Computed values

* stannite-type Cu2CdGeTe4, point defect Mo_Cd, 1 of 5 replaced: r²SCAN+rVV10 (remark: doubtful: the moment doesn't fit the electron count, so bands are partly filled on this k-mesh) total spin magnetic moment of the cell 1.5 Bohr magnetons, largest atomic spin magnetic moment 1.108 Bohr magnetons
* hcp aluminium(10-11) slab (P6_3/mmc), 6.5 Å slab: r²SCAN+D3(BJ)-ATM density of states N(E) averaged over approximately EF ± 0.2 eV 0.409 states/eV per atom
* Nb3S4 (P6_3/m), point defect Ir_Nb, 1 of 12 replaced: r2SCAN energy of substitution 3.22 eV
* Rh2Co3(11-20) slab (R-3m), 10.3 Å slab: SevenNet-l3i5 (machine-learned potential) surface formation energy 2.02 J m-2
* TmNi2P2 (I4/mmm): PBEsol unit cell dimension a 3.805 Å, c 9.292 Å, mass density 8.597 g/cm^3, ⟨dNN⟩ 2.379 Å, min. internuclear distance 2.244 Å [measured: a = 3.823, c = 9.31 Å]
* In6TeS2Se3 (Cm), neutral In vacancy (site 2 of 6), 36-atom cell, from the pure elements: rVV10 formation energy E_f 2.19 eV
* K2TeBr4I2 (C2/m), point defect I_Te^0, supercell of 36 atoms: r²SCAN+rVV10 total spin magnetic moment of the cell 1 Bohr magnetons, largest atomic spin magnetic moment 0.305 Bohr magnetons
* LiZn2GaSe4 (I-42m): HSE06 formation energy -0.96 eV/atom
* Y5Ga2Sn (Fmmm), point defect V_Sn^0, vs. pure elements, 32 atoms/cell: r2SCAN formation energy E_f 4.03 eV
* Pd3NiCu2 (P4/mmm): PBEsol lowest zone-center optical phonon frequency (negative if imaginary) 109.5 cm-1
* Cu2HfS3(100) slab (P2_1/m), 18.1 Å slab: rev-vdW-DF2 ionization potential (IP) 5.11 eV
* AgCoCl3 (Cmc21), sheet, 2 layers: HISS (remark: not the ground state) CBM depth below vacuum 3.75 eV
* TaTi5C4Si2 (P-3m1), point defect V_Si^0, supercell of 48 atoms: PBEsol density of states N(E) averaged over approximately EF ± 0.4 eV 0.372 states/eV per atom
* HfNi2Si2 (I4/mmm), La substituting for Hf, 1 in 5: optPBE-vdW density of states N(E) averaged over approximately EF ± 0.4 eV 0.586 states/eV per atom
* ScAgZn2(110) slab (Fm-3m), 13.5 Å slab: r2SCAN surface formation energy 1.28 J m-2
* Mg7In (P-6m2): PBEsol density of states N(E) averaged over approximately EF ± 0.4 eV 0.415 states/eV per atom
* Ti2Ge (I4/mcm), (101) surface, 3.9 Å film: MACE-MPA-0 (machine-learned potential) surface formation energy 1.65 J m-2
* CaSc2Zn9 (C2/m), (100) surface, 8.5 Å film: HSE06 density of states N(E) averaged over approximately EF ± 0.2 eV 0.520 states/eV per atom
* KMgTlSiTe4 (I222), point defect Ag_Mg, 1 of 4 replaced: r2SCAN total spin magnetic moment of the cell 1 Bohr magnetons, largest atomic spin magnetic moment 0.104 Bohr magnetons
* iron disilicide (Cmce), point defect Zr_Fe (site 2 of 2), 1 of 16 replaced: HSE06 (remark: doubtful: two programs disagree under PBEsol) energy of substitution 2.82 eV
* RhSbO4 (P2_1/c): r2SCAN formation energy -1.30 eV/atom
* Cs3RbPd2H4 (Amm2): PBEsol me* 0.38 m₀
* Pd5Ag7Sn3Sb (Pm), point defect Zn_Ag (site 6 of 7), 1 of 14 replaced: SOGGA density of states N(E) averaged over approximately EF ± 0.4 eV 0.384 states/eV per atom
* Zr2VC (P63/mmc): PBEsol C13 89.39 GPa, C33 176.7 GPa, C44 26.37 GPa, largest atomic spin magnetic moment 1.104 Bohr magnetons, polycrystalline Poisson's ratio ν (Hill average) 0.367, longitudinal acoustic velocity (polycrystalline average) 5.381 km s⁻¹
* B1 lead monoselenide, point defect Li_Pb, 1 of 16 replaced: r²SCAN+SOC (remark: doubtful: it includes the strain energy of another functional's geometry) energy of substitution -0.51 eV
* FeCo5Al4 (P4/mmm): PBEsol bulk elastic modulus 197 GPa
* C3N2H4I (C2/m), sheet, 2 layers: HSE06+D3 me* 4.92 m₀
* Zr7TiN8 (P4/mmm), point defect H_i^0, supercell of 32 atoms: HSE06 density of states N(E) averaged over approximately EF ± 0.4 eV 0.278 states/eV per atom
* CaAuAgIn(110) slab (F-43m), 7.3 Å slab: HSE06 (remark: doubtful) density of states N(E) averaged over approximately EF ± 0.2 eV 0.307 states/eV per atom
* Mg3Ga (P-6m2), point defect V_Ga^0, supercell of 48 atoms: MS0 density of states N(E) averaged over approximately EF ± 0.4 eV 0.373 states/eV per atom
* MoNiCu(11-20) slab (P-6m2), 8.2 Å slab: LDA (remark: doubtful: it includes the strain energy of another functional's geometry) surface formation energy 3.02 J m-2
* WCrMn4 (F-43m), point defect Re_W, 1 of 4 replaced: SevenNet-l3i5 (machine-learned potential) energy of substitution 0.23 eV